First-principles data

formula & symmetry & method & result & expt. \\
\hline
Cs3CuCoO5 & P-1 & r2SCAN & maximum local moment m_max 2.86 Bohr magnetons; saturation magnetic polarisation J_s 0.26 T & - \\
Ni3TeO6 & P-1 & r2SCAN+U & maximum local moment m_max 1.71 Bohr magnetons; saturation magnetic polarisation J_s 0.00 T; energy of the lowest non-ferromagnetic order relative to the ferromagnetic state -15.7 meV per magnetic atom & Ni3TeO6 (R3): ordered moment 2.03 μB (for Ni, neutron powder diffraction) \\